DFT results

layered perovskite Sr2RuO4 in I4/mmm, at 5 GPa by MS1 => V/N 13.4 A^3/atom [measured: Sr2RuO4 (I4/mmm) at ambient pressure: volume = 13.60 Å³/atom (diffraction)]